InAu4Ca5 in P4/mmm / PET-OMAD-S (machine-learned potential) / average volume per atom 24 Å³ per atom
YbNi4P2 in P42/mnm / DFT (r2SCAN) / cell length a 7.043 angstrom / c lattice constant 3.537 angstrom / ρ 8.892 g cm⁻³ / average nearest-neighbor distance 2.348 angstrom / minimum atomic pair distance r_min 2.277 angstrom; vs measured: a = 7.052, c = 3.588 Å (diffraction)
MgRbSb in P4/nmm, (100) face, 17.0 Å film / PET-OMAD-S (machine-learned potential) / surface energy γ 0.4 J/m²
K3F2Br in Immm, (100) surface, 4.3 Å film / DFT (r2SCAN) / E_vac − E_CBM 0.7 eV